compound	space group	case	theory	remark	result	experiment
rhombohedral LiLuC2O6	R-3	-	MACE-MPA-0 (machine-learned potential)	-	Voigt–Reuss–Hill shear modulus 27.18 GPa; Hill-averaged Young's modulus 70.77 GPa; single-crystal elastic constant C11 136.7 GPa; single-crystal elastic constant C12 47.30 GPa; single-crystal elastic constant C13 21.94 GPa; single-crystal elastic constant C33 95.20 GPa	-
monoclinic Ca2Ge2TeSe3	Pm	-	r2SCAN	-	volume per atom 26.3 Å³ per atom	-
Co3NiSi8	Pm-3m	+4.5% biaxial strain in the (110) plane, other dimensions held	HISS	-	mean density of states in a window of roughly ±0.4 eV centred on EF 0.246 states/eV per atom; E_strain 63.27 meV atom⁻¹; average in-plane stress (tensile positive) 16.59 GPa	-
hexagonal YLuAl6	P-6m2	-	PBEsol	doubtful	mean density of states in a window of roughly ±0.2 eV centred on EF 0.363 states/eV per atom	-
orthorhombic MgZnGeO4	Imma	-	SevenNet-l3i5 (machine-learned potential)	-	transverse acoustic velocity vT in polycrystalline form 3.864 km/s; θD^el 584.6 K	-
Ag4TeSe	P4mm	-	HSE06	-	electron effective mass m* 0.24 m_0	-
trigonal BaPdAsO6	P312	-	PBEsol	-	bulk modulus B 104 GPa	-
orthorhombic Mo2PtB2	Immm	-	PBEsol	-	polycrystalline P-wave velocity 6.281 km/s; transverse acoustic velocity vT in polycrystalline form 3.196 km/s; θD^el 475.2 K	-
monoclinic CsRbCdZn2O4	Cm	-	MACE-MPA-0+D3(BJ) (machine-learned potential)	-	θD^el 190.3 K	-
orthorhombic Y2TiIn2	Immm	at the lattice parameters of Y2ScIn2	HSEsol	-	net magnetic moment μ 0.43 μB/atom	-
wurtzite BP	P6_3mc	+1.5% (11-20) biaxial strain	PBEsol	without LO-TO splitting	highest Γ-point phonon frequency 798 cm-1	unstrained BP (zinc blende, F-43m): highest zone-centre phonon 794 cm⁻¹ (300 K, Raman scattering)
orthorhombic Mg5SSe4	Immm	-	r²SCAN-L	-	enthalpy of formation -1.41 eV atom⁻¹	-
AlNiP	P63/mmc	on the lattice of MgNiP	SCAN	-	calculated Eg 0.00 eV	-
orthorhombic Cs2Li4Br3Cl3	I222	-	LDA	-	electron effective mass m* 0.38 m_0	-
monoclinic AgMnO2	C2/m	-2% (100) biaxial strain	mBEEF	not the ground state	largest single-site spin moment (m_max) 3.721 Bohr magnetons	-
MgCdZnS3	P63mc	-	PBEsol	-	electron effective mass m* 0.17 m_0	-
wurtz-stannite MgCu2SiS4	-	-	r2SCAN	-	calculated Eg 2.22 eV	band gap 3.2 eV (orthorhombic)
tetragonal IrCo4	I4/m	-	r2SCAN	-	enthalpy of formation 0.00 eV atom⁻¹	-
orthorhombic LaAuZn2Al	Imm2	-	OFR2	doubtful: it includes the strain energy of another functional's geometry	enthalpy of formation -0.56 eV atom⁻¹	-
monoclinic KRbSrCd2S4	Cm	-	r2SCAN	-	static εr 10.2	-
trigonal AlAsGeSe	P3m1	at the lattice parameters of AlAsSiSe	MACE-MPA-0+D3(BJ) (machine-learned potential)	without LO-TO splitting	highest Γ-point phonon frequency 390 cm-1	-
tetragonal NaAgPo	P4/nmm	-	SOGGA	-	enthalpy of formation -0.35 eV atom⁻¹	-
monoclinic YNbO4	-	-	HSE06	-	volume per atom 12.2 Å³ per atom	volume 12.22 Å³/atom (diffraction)
orthorhombic Sc3Zr	Cmmm	-	mTASK	-	mean density of states in a window of roughly ±0.2 eV centred on EF 1.465 states/eV per atom; ⟨vF⟩ 2.268 10⁵ m/s	-